Calculations on TiMoAl4 [C2/m] with DFT (r2SCAN) yield a volume of 15.3 Å³/atom.

Calculations on CuPt-ordered Ga2PAs with PBE+D3(BJ) yield a volume of 21.9 Å³/atom.

Calculations on MgCd3O4 [Pm-3m] with DFT-PBE yield a volume of 12.9 Å³/atom.

Calculations on KZnSb [P-6m2] with PET-OMat-S (machine-learned potential) yield a volume of 32.6 Å³/atom. As measured, KZnSb (P63/mmc) has a volume of 31.24 Å³/atom (diffraction).

Calculations on Sn2Ge2C [Cm] with MACE-MPA-0 (machine-learned potential) (remark: doubtful: it relaxed to a cell whose proportions differ from the given one's by over 8%) yield a volume of 21.8 Å³/atom.

With non-SCC DFTB (tight binding), we obtain for SiC (carborundum) [P3m1] a volume of 10.9 Å³/atom. Measurements on SiC (R3m) find a volume of 10.34 Å³/atom (diffraction).

With PET-MAD-S 1.6 (machine-learned potential), we obtain for Pb4SnSe5 [R-3m] a volume of 29.2 Å³/atom.

Calculations on Ta2Nb2P3N [C2] with PET-MAD-S 1.6 (machine-learned potential) yield a volume of 14.7 Å³/atom.

With DFT-PBE, we obtain for Ga3PO7 [R3m] a volume of 11.5 Å³/atom. Measurements on it find a volume of 10.98 Å³/atom (293 K, diffraction).

Calculations on YNbO4 (yttrium orthoniobate) [P2_1] with DFT-PBEsol yield a volume of 11.8 Å³/atom. As measured, YNbO4 (C2/c) has a volume of 12.36 Å³/atom (diffraction).

With DFT (r2SCAN), we obtain for ringwoodite (dimagnesium silicate) a volume of 9.3 Å³/atom. Experimentally, it has a volume of 9.36 Å³/atom (diffraction).

With DFT-PBE, we obtain for Gd8O8SeS3 [P-3m1] a volume of 17.6 Å³/atom.

Calculations on Y4SO5 [P2_12_12] with MACE-MPA-0 (machine-learned potential) yield a volume of 16.2 Å³/atom.

With DFT-PBE, we obtain for Al4N3As [Amm2] a volume of 13.3 Å³/atom.

With rigid-ion Morse (force field), we obtain for Sn3SiGe2O12 [P2] (remark: doubtful: it relaxed to a cell whose proportions differ from the given one's by over 8%) a volume of 18.3 Å³/atom.

With MACE-MPA-0 (machine-learned potential), we obtain for PbGeCSi [P3m1] a volume of 20.0 Å³/atom.